We ran r²SCAN on NiGe in C2/m and found that its mean atomic volume is 13.3 Å^3/atom. In experiments on NiGe (Pnma), the volume is 13.40 Å³/atom (diffraction).
We ran r²SCAN on Ag₃As in I4/mmm and found that its mean atomic volume is 17.8 Å^3/atom.